First-principles data

W2RbO6 (R3m) | DFT-HSE06 | maximum magnetic moment on an individual atom 0.25 μB | volume magnetization μ0M 0.09 T | E(lowest non-FM order) − E(FM) 2 meV per magnetic atom
(10-2) alpha-AlCaF5 surface (C2/c) | DFT-r2SCAN | surface formation energy 0.58 J/m²
Pr2MgNi2 (P4/mbm) | DFT-r2SCAN | transport spin polarisation Pt (negative for minority spin) 0.00 % | ħω_p (minimum over directions) 2.98 eV | maximum directional plasma frequency ωp,max 3.59 eV | ρλ product 18.7 10⁻¹⁶ Ω m² | resistivity times electron mean free path along the axis where the product is smallest 14.3 10⁻¹⁶ Ω m² | product of bulk resistivity and mean free path along the least favourable axis 22.2 10⁻¹⁶ Ω m²
CuMg2GaS4 (I-42m) | DFT-r2SCAN | formation energy -1.16 eV/atom
Ag2CuSbSe4 (I-4) | r2SCAN+rVV10 | formation energy -0.15 eV/atom
ErBO3 (C2/c) | DFT-HSE06 | formation energy -3.29 eV/atom
sulvanite-type TaCu3S4, temperature: 300 | Boltzmann equation in the hybrid HSE06 | average lattice thermal conductivity at 300 K from the Boltzmann transport equation (HSE06) 4.75 W/m-K | lowest directional lattice thermal conductivity at 300 K from the Boltzmann transport equation with HSE06 4.75 W/m-K | κL anisotropy (max/min) at 300 K from the HSE06 phonon BTE 1.00 | HSE06 mean relative line width of the phonon modes at 300 K from the Peierls-Boltzmann equation 2.86 % | wave-like tunneling fraction of κL at 300 K from the Boltzmann transport equation with HSE06 2.10 %
MgSiO3 (P-1) | HSE06, without spin-orbit coupling | calculated absorber energy bandgap (Eg) in the photodiode 6.30 eV
M′-type TaNdO4 | Meep, on r2SCAN with the gap of HSE06 | wire-grid PER at 365 nm 0.0 dB | wire-grid polarizer transmittance at 365 nm 96 %
orthorhombic TiCaO3 | Boltzmann equation in the hybrid HSE06 | wave-like tunneling fraction of κL at 300 K from the Boltzmann transport equation with HSE06 46.85 % | κL anisotropy (max/min) at 300 K from the HSE06 phonon BTE 1.10 | lowest directional lattice thermal conductivity at 300 K from the Boltzmann transport equation with HSE06 2.88 W/m-K | HSE06 mean relative line width of the phonon modes at 300 K from the Peierls-Boltzmann equation 7.52 % | average lattice thermal conductivity at 300 K from the Boltzmann transport equation (HSE06) 2.98 W/m-K | directionally averaged HSE06 κL at 300 K with 20 nm grains 2.8 W/m-K [measured: thermal conductivity 4.06 W/(m K) (polycrystal, 95.2% dense, 320 K, less the electrons' part, laser flash)]
(112) Cu2AgSbS4 surface (I-4) | r2SCAN+rVV10 | surface formation energy 0.48 J/m²
pyrite-type PbO2 (Pa-3) | DFT-r2SCAN | theoretical density 10.28 g/cm3 | decomposition energy ΔEd (compound minus competing phases) 35 meV/atom | energy of cohesion 3.76 eV/atom | electronic DOS g(EF) 0.04 per eV per atom [measured: PbO2 (P42/mnm): density 9.4 g/cm³ (298 K), cohesive energy 970.7 kJ/mol (298.15 K, atomisation enthalpy at 298 K)]